Calculated properties

1. Tl4Mn3Se5 (Cm): r²SCAN+rVV10 maximum local moment m$_{max}$ 4.16 Bohr magnetons, magnetization 0.00 T, energy of the lowest non-ferromagnetic order relative to the ferromagnetic state -210.5 meV per magnetic atom
2. zinc diphosphide (Pna2$_1$, orthorhombic): HSEsol net magnetization 0.00 μ_B/atom
3. Ba$_3$Ni$_2$NbO$_9$ (Cm, monoclinic): r²SCAN+U mass per unit volume 6.21 g cm⁻³, energy above the convex hull of competing phases 37 meV atom⁻¹
4. RbNiPdF$_5$ (Pmmm, orthorhombic): r²SCAN+U FM stabilisation energy with both spin configurations on a common structure -24.4 meV per magnetic atom, change in E$_{AFM}$ − E$_{FM}$ per 1% volume expansion 1.01 meV per magnetic atom, (V_↑↑ − V_↑↓)/V_↑↓ 0.20 %, ratio of local moment magnitudes in the ferromagnetic state to those in the antiferromagnetic state 1.03, proportion of the energy gain from antiparallel spin ordering removed by expanding the cell volume by 1% 4.2 %, energy difference E$_{FM}$ − E$_{AFM}$ at the same geometry 24 meV per magnetic atom
5. Gd$_2$Ni$_2$Sn (Immm, orthorhombic): r2SCAN maximum local moment m$_{max}$ 7.20 Bohr magnetons, magnetization 1.68 T, modulus of the electron spin polarization P(E$_F$) 37 %, energy of the lowest non-ferromagnetic order relative to the ferromagnetic state 30 meV per magnetic atom
6. Tl2MnTe2 (Ibam): r²SCAN+rVV10 maximum local moment m$_{max}$ 4.24 Bohr magnetons, magnetization 0.00 T, energy of the lowest non-ferromagnetic order relative to the ferromagnetic state -136 meV per magnetic atom
7. Y$_2$CH$_2$ (P-3m1, trigonal): r2SCAN mass per unit volume 4.56 g cm⁻³, energy above the convex hull of competing phases -15 meV atom⁻¹, E$_{coh}$ 4.78 eV/atom, DOS at E$_F$ 0.06 per eV per atom
8. iron(II) fluoride (I-42d, tetragonal), start: HSE06: G0W0 from HSE06 HSE06+G0W0 band gap 5.04 eV, minimum spin-conserving direct band gap (HSE06+G0W0) 5.25 eV, CBM exchange splitting (G0W0, HSE06 starting point) 0.00 eV, splitting between majority- and minority-spin valence band edges in HSE06-based G0W0 0.00 eV
9. cesium telluride (Fm-3m, cubic): r²SCAN+rVV10, harmonic min. optical phonon freq. at Γ (DFT-r2SCAN, neg. if imag.) 55 cm⁻¹, max. phonon frequency at q = 0 (r2SCAN, without NAC) 78 cm⁻¹, lowest wavenumber of the cell-doubling phonons calculated with r2SCAN (negative if imaginary) 22 cm⁻¹, softest unstable phonon frequency calculated with the r2SCAN functional (negative, or 0 if there is none) 0 cm⁻¹, maximum phonon frequency (r2SCAN) 101 cm⁻¹, ⟨ω$_{ph}$⟩ (r2SCAN) 55 cm⁻¹
10. monoclinic Fe2TiI6 (C2/m): r²SCAN+U+rVV10 maximum local moment m$_{max}$ 3.63 Bohr magnetons, magnetization 0.00 T, energy of the lowest non-ferromagnetic order relative to the ferromagnetic state -12 meV per magnetic atom
11. AgCuB2S4 (I-4): r2SCAN computed direct band gap 2.25 eV
12. gadolinium oxide (Pnma, orthorhombic): PBE volume 13.8 Å³/atom [expt.: Gd2O3 (Ia-3): volume = 15.70 Å³/atom (diffraction)]
13. Hf$_2$RhCu (Fm-3m, cubic): r2SCAN enthalpy of formation -0.49 eV/atom
14. ZrVGe (I4/mmm, tetragonal), double counting: fixed, kelvin: 600: PBEsol+DMFT at 600 K with a fixed double counting, paramagnetic band gap of the paramagnetic state from DMFT 0.0 eV, effective mass enhancement from dynamical mean-field theory 1.2, linear specific-heat coefficient γ (DMFT, per f.u.) 5.3 mJ/(mol K²), largest long-lived local moment of the paramagnet along a single axis from dynamical mean-field theory 0.3 Bohr magnetons, highest DMFT-calculated instantaneous local moment along the quantization axis 1.89 Bohr magnetons
15. SnMo$_6$S$_8$ Chevrel phase: r2SCAN enthalpy of formation -0.75 eV/atom
16. V4Ir2CN (P-3m1): r2SCAN net magnetization 0.00 μ_B/atom
17. RbTlPb$_2$S$_3$ (P-1, triclinic): r²SCAN+rVV10 enthalpy of formation -0.72 eV/atom
18. Sc$_2$ClF$_5$ (Imm2, orthorhombic): r²SCAN+rVV10 net magnetization 0.00 μ_B/atom
19. MnNi$_2$P$_2$ (Fmmm, orthorhombic): r²SCAN+rVV10 enthalpy of formation -0.47 eV/atom
20. Ba$_2$ZnGa$_3$ (P6/mmm, hexagonal): r2SCAN mass per unit volume 5.28 g cm⁻³, energy above the convex hull of competing phases 31 meV atom⁻¹, E$_{coh}$ 2.81 eV/atom, DOS at E$_F$ 0.81 per eV per atom
21. MnSnI$_4$ (C2/m, monoclinic): r²SCAN+rVV10 mass per unit volume 5.05 g cm⁻³, energy above the convex hull of competing phases 16 meV atom⁻¹, E$_{coh}$ 2.77 eV/atom
22. CoIBr (I2$_1$2$_1$2$_1$, orthorhombic): a study of an altermagnet's splitting in HSE06 (with r²SCAN's k-mesh correction) HSE06 mean altermagnetic band splitting 0.076 eV
23. Sr$_2$CrUO$_6$ (P2$_1$/c, monoclinic): r2SCAN volume 13.5 Å³/atom
24. Tl$_4$Pb$_2$WO$_7$ (R3, rhombohedral): a learned potential, which relaxed it where DFT didn't MLIP-relaxed volume 21.49 Å³/atom, formation energy of the structure optimised solely with a machine-learnt potential -1.175 eV/atom, energy above hull after MLIP-only relaxation 111 meV atom⁻¹